Computed values

PET-OMat-S (machine-learned potential) run on monoclinic Mo2TaHfZr4C8 (No. 12), +2% biaxial strain in the (001) plane, other dimensions held finished: strain-induced change in total energy = 17.46 meV atom⁻¹, direction-averaged in-plane stress σip (positive for tension) = 11.33 GPa
PET-OMat-S (machine-learned potential) run on cubic Mn3Si (trimanganese silicide) (No. 221) finished: average volume per atom = 11.7 Å³/atom [measured: Mn3Si (Fm-3m): volume 11.71 Å³/atom (diffraction)]
r2SCAN+D3(BJ) run on tetragonal Ta4Zr4TeSe3 (No. 107) finished: mass density = 9.668 g/cc, average nearest-neighbor distance ⟨dNN⟩ = 2.757 Å, length of lattice vector a = 5.015 Å, cell length c = 19.85 Å, average first-shell bond length around the Zr site = 3.093 Å
DFT-r2SCAN run on trigonal Al5Ni (No. 164) finished: calculated energy band gap = 0.00 eV
DFT-HSE06 run on orthorhombic Ag2GeS3 (No. 36), +1.6% biaxial strain in the (100) plane finished: length of lattice vector a = 11.73 Å, b = 7.170 Å, cell length c = 6.542 Å, mass density = 4.642 g/cc, average nearest-neighbor distance ⟨dNN⟩ = 2.318 Å, shortest center-to-vertex distance in the Ge coordination polyhedron = 2.173 Å [measured: Ag2GeS3 (Cmc21): a = 11.79, b = 7.075, c = 6.342 Å (powder XRD refinement, on the paper's own axes); unstrained Ag2GeS3 (orthorhombic, Cmc21): density 4.828 g/cm³ (calculated from lattice parameters, X-ray)]
DFT-PBEsol run on cubic NbPdSe (No. 198) finished: average volume per atom = 18.7 Å³/atom
DFT-HSE06 run on Ru5Pt4Mn (P4/mmm) (remark: not the ground state; doubtful) finished: enthalpy of formation = 0.29 eV/atom
vdW-DF2 run on SrZnO2 (R-3m) finished: enthalpy of formation = -2.43 eV/atom
DFT-PBEsol run on cadmium germanium phosphide chalcopyrite, +2.4% biaxial strain in the (110) plane finished: threshold energy for strong absorption (10 per micrometer) = 1.595 eV, reflectance at 589 nm = 43.12 %, RI at 589 nm = 3.941, k at 589 nm = 1.817, RI at 193 nm = 1.242, k at 193 nm = 2.474 [measured: unstrained CdGeP2 (chalcopyrite, I-42d): refractive index 3.15 (at 10600 nm)]
M06-SX run on tetragonal In2Au4Ca (No. 139), -1% biaxial strain in the (100) plane finished: near-Fermi-level density of states (DOS, window half-width ≈ 0.2 eV) = 0.241 states/eV per atom
PET-MAD-S 1.6 (machine-learned potential) run on rhombohedral Ge7S6Se (No. 148) finished: C44 = 39.36 GPa, Poisson's ratio from the Hill-averaged bulk and shear moduli = 0.081, longitudinal acoustic velocity (polycrystalline average) = 3.849 km s⁻¹, transverse wave speed cT in a polycrystalline solid = 2.599 km s⁻¹, θD from elastic constants = 304.4 K
revTPSS run on rhombohedral In2Au2C3 (No. 160) (remark: doubtful: it includes the strain energy of another functional's geometry) finished: enthalpy of formation = 1.37 eV/atom
DFT-HSE06 run on trigonal CrNb3Ti2N6 (No. 156), on the lattice of Hf2Nb3CrN6 finished: net magnetic moment μ = 0.17 μB/atom
MS1 run on rhombohedral Ni4CaSb2 (No. 166) finished: near-Fermi-level density of states (DOS, window half-width ≈ 0.2 eV) = 0.530 states/eV per atom
DFT-HSE06 run on triclinic Al2Ga2PSb3 (No. 1), P1 order with 50% unlike pairs finished: length of lattice vector a = 5.979 Å, b = 5.979 Å, cell length c = 7.308 Å, mass density = 4.595 g/cc, average nearest-neighbor distance ⟨dNN⟩ = 2.495 Å
DFT-HSE06 run on hexagonal Al4SiC4, +2% uniaxial strain along [0001] finished: mean strain normal to the load axis = -0.210 %